In experiments on BaTiO3 (tetragonal, P4mm) at ambient pressure, the smallest direct gap is 3.05 eV (single crystal, 298 K, from k^2 extrapolation, optical absorption edge). We ran GW (G0W0@LDA) on orthorhombic perovskite barium titanate (at p = 9 GPa) and found that its calculated smallest direct gap is 3.815 eV.

Measurements on unstrained GeS (Pnma) find a smallest direct gap of 1.6 eV (single crystal, room-temperature absorption). We ran GW (G0W0@PBE) on orthorhombic germanium monosulfide ((100) biaxial strain, ε = -1.5%) and found that its calculated smallest direct gap is 1.223 eV.

We ran PBE0@PBE on InGa7Se7S [P3m1] (-1% uniaxial strain along [11-20]) and found that its calculated smallest direct gap is 2.201 eV.

Experiment gives unstrained CdSe (sphalerite, F-43m) a band gap of 1.7 eV (300 K, direct). We ran GW (G0W0@PBEsol) on CdSe (cadmium selenide) [F4̄3m] (lattice fixed to that of CdS) and found that its calculated smallest direct gap is 1.550 eV.

We ran r2SCAN+rVV10 on HfSeS [P3̄m1] and found that its calculated smallest direct gap is 1.287 eV.

We ran DFT-HSE06 on Ba₃Ti₂O₇ [Fmm2] and found that its calculated smallest direct gap is 3.644 eV.

Experiment gives SrHfO3 (Pnma) a band gap of 6.1 eV (film, spectroscopic ellipsometry). When SrHfO₃ (strontium hafnate) [R3m] is calculated with DFT-HSE06, the calculated smallest direct gap is 5.744 eV.

When Sn₂Pb₄Se₃Te₃ [Cm] is calculated with LAK, the calculated smallest direct gap is 0.643 eV.